Compound; Symmetry; Theory; V/N [Å³/atom]; measured
B2 ZrRu; Pm-3m; PBEsol; 16.9; volume = 17.21 Å³/atom (diffraction)
B19 MoIr; Pmma; PBE; 14.9; volume = 14.64 Å³/atom (diffraction)